zinc-blende GeC (F$\bar{4}$3m) was studied in HSE12+SOC, where its calculated bandgap equals 2.66 eV.
Within r2SCAN, AgGaBr4 (C2) is found to have a calculated bandgap of 3.30 eV.
Within LDA, HfPtNiZn (F-43m) is found to have a calculated bandgap of 0.00 eV.
Within TASK, monoclinic MgCu$_2$In$_2$S$_5$ (Cm) is found to have a calculated bandgap of 0.92 eV.
Within HSE06, tetragonal SrCu$_2$P (I$\bar{4}$m2) is found to have a calculated bandgap of 0.00 eV.
Within HSE06, rhombohedral Nb$_2$AuC (R$\bar{3}$m) ((10$\bar{1}$0) plane strained biaxially by +1.5%) is found to have a calculated bandgap of 0.00 eV.
Within PBEsol, Ga2SiSe (I-42d) is found to have a calculated bandgap of 0.92 eV.
hexagonal PtCu$_5$ (P$\bar{6}$2m) was studied in optB88-vdW, where its calculated bandgap equals 0.00 eV.
monoclinic Pb$_5$Se$_4$Te (C2/m) (under uniaxial strain of -0.75% in the [001] direction) was studied in HISS, where its calculated bandgap equals 0.90 eV.
cubic Sr$_3$CaAu (Pm$\bar{3}$m) was studied in WC, where its calculated bandgap equals 0.00 eV.
trigonal In$_5$AlN$_3$P$_3$ (P3m1) (applied [0001]–[1$\bar{1}$00] shear of +1.8%) was studied in HSE12s, where its calculated bandgap equals 0.00 eV.
tetragonal BaNa$_2$La (P4/mmm) (constrained to the BaCa$_2$La lattice) was studied in LDA, where its calculated bandgap equals 0.00 eV.
Zr2Fe (Cmcm) was studied in r2SCAN, where its calculated bandgap equals 0.00 eV. As measured, Zr2Fe (I4/mcm) has a band gap of 0 eV (a metal, no gap).
tetragonal BaCaW$_2$O$_8$ (I$\bar{4}$m2) (constrained to the BaSrW$_2$O$_8$ lattice) was studied in DSH, where its calculated bandgap equals 8.37 eV.
Within BEEF-vdW, ScIrRhAl (I-4m2) is found to have a calculated bandgap of 0.00 eV.
Within r2SCAN+D3(BJ)-ATM, Na2S (Pnma) is found to have a calculated bandgap of 2.98 eV.
Within B1WC, tetragonal Ca$_3$SnS$_4$ (P4/mmm) (6 GPa) is found to have a calculated bandgap of 0.64 eV.
Within HSE06, monoclinic SiN$_3$Cl (P2$_1$/m) is found to have a calculated bandgap of 2.85 eV.
Within HLE17, tetragonal Cs$_2$TaOF$_5$ (I4mm) is found to have a calculated bandgap of 5.09 eV.
monoclinic TaPtGe (P2$_1$/m) was studied in HSE06, where its calculated bandgap equals 0.00 eV.
orthorhombic BaCaI$_4$ (Cmmm) was studied in HSE12+SOC, where its calculated bandgap equals 4.49 eV.
Within PBEsol, orthorhombic ScAlN$_2$ (Pmc2$_1$) is found to have a calculated bandgap of 1.51 eV.
orthorhombic ZrNiSi (Imma) was studied in LDA, where its calculated bandgap equals 0.00 eV.
tetragonal V$_2$In (I4/mmm) (under uniaxial strain of +3% in the [001] direction) was studied in HSE06, where its calculated bandgap equals 0.00 eV.